Simulation summary

compound & symmetry & expt. & theory & remark & result \\
\hline
NdTe2 & P4/nmm & - & B3LYP & - & E_form -1.38 eV atom⁻¹ \\
NaSc(SeO3)2 & Pnma & a = 12.807, b = 5.465, c = 8.141 Å (298 K, diffraction, on the paper's own axes) & LDA & - & unit cell dimension a 12.431 Å; b 5.449 Å; lattice constant c 7.969 Å \\
Tl3AsSe3 (thallium arsenic selenide) & R3m & - & BLYP & it relaxed far from the starting structure & E_form -0.36 eV atom⁻¹ \\
Pd2ZrIn & Fm-3m & - & r2SCANh & - & E_form -0.82 eV atom⁻¹ \\